DFT results

rhombohedral ordered HgSe0.25Te0.75 (R3m), +0.5% uniaxial strain along [0001] by PBE -> theoretical band gap 0.00 eV
orthorhombic KScZr2O6 (Amm2), at 4 GPa by LDA -> theoretical band gap 3.36 eV
tetragonal SrCa2F6 (I4/mmm), +2% biaxial strain in the (001) plane by PBEsol -> theoretical band gap 6.48 eV
trigonal ordered MgS0.5Se0.5 (P3m1) by GW (G0W0@PBE) -> theoretical band gap 4.47 eV
tetragonal PtCu2Al6 (I4/mmm), at 3 GPa by PW91 -> theoretical band gap 0.00 eV
In4Se3S (P3m1) by HSE06 -> theoretical band gap 1.18 eV
trigonal HgO (mercury oxide) (P3_121) by HSE06 -> theoretical band gap 2.62 eV; vs experiment: HgO (Pnma): band gap 2.19 eV (powder, photoconductivity)
monoclinic MgSc2GeO6 (P2_1/c), at 5 GPa by HSE06 -> theoretical band gap 6.41 eV